Volume: calculated and measured

Ni3Fe4(PO4)6 (P-1)
- lab: 11.16 Å³/atom (293 K, diffraction)
- calculated, r2SCAN+U: 10.92 Å³/atom

gittinsite (CaZrSi2O7)
- lab: 12.38 Å³/atom (diffraction)
- calculated, DFT-PBEsol: 12.38 Å³/atom
- calculated, DFT (LDA): 12.01 Å³/atom
- calculated, DFT-HSE06: 12.42 Å³/atom

half-Heusler ScAuSn
- lab: 22.04 Å³/atom (diffraction)
- calculated, DFT-r2SCAN: 22.51 Å³/atom
- calculated, DFT-PBE: 23.02 Å³/atom
- calculated, DFT-PBEsol: 22.05 Å³/atom

CsIO4 (Pnma)
- lab: 21.20 Å³/atom (diffraction)
- calculated, DFT-r2SCAN: 21.21 Å³/atom

Heusler Mn2VGa (Fm-3m)
- lab: 14.15 Å³/atom (diffraction)
- calculated, DFT-r2SCAN: 13.85 Å³/atom
- calculated, PBE0: 15.02 Å³/atom
- calculated, DFT-HSE06: 15.07 Å³/atom

ThHg3 (P63/mmc)
- lab: 23.94 Å³/atom (diffraction)
- calculated, DFT-r2SCAN: 24.87 Å³/atom
- calculated, DFT-PBEsol: 23.96 Å³/atom

TiAs2O7 (C2/c)
- lab: 12.46 Å³/atom (298 K, diffraction)
- calculated, DFT-r2SCAN: 12.63 Å³/atom
- calculated, DFT-HSE06: 12.67 Å³/atom
- calculated, r2SCAN+rVV10: 12.45 Å³/atom

RbBS3 (P21/c)
- lab: 23.33 Å³/atom (diffraction)
- calculated, DFT-r2SCAN: 23.93 Å³/atom
- calculated, DFT-PBE: 25.08 Å³/atom
- calculated, DFT-PBEsol: 22.96 Å³/atom

CaSO4 (Cmcm)
- lab: 12.71 Å³/atom (diffraction)
- calculated, DFT (LDA): 13.03 Å³/atom
- calculated, DFT-PBEsol: 13.82 Å³/atom
- calculated, DFT-r2SCAN: 13.82 Å³/atom

monoclinic TbNbO4
- lab: 12.99 Å³/atom (296 K, diffraction)
- calculated, DFT-PBE: 12.75 Å³/atom
- calculated, DFT-r2SCAN: 12.41 Å³/atom
- calculated, DFT-PBEsol: 12.23 Å³/atom

L12 Pt3In
- lab: 15.86 Å³/atom (diffraction)
- calculated, DFT-PBEsol: 15.91 Å³/atom
- calculated, DFT (LDA): 15.58 Å³/atom
- calculated, DFT-PBE: 16.59 Å³/atom

CsReO2Cl4 (P21/c)
- lab: 24.96 Å³/atom (110 K, diffraction)
- calculated, DFT-r2SCAN: 26.43 Å³/atom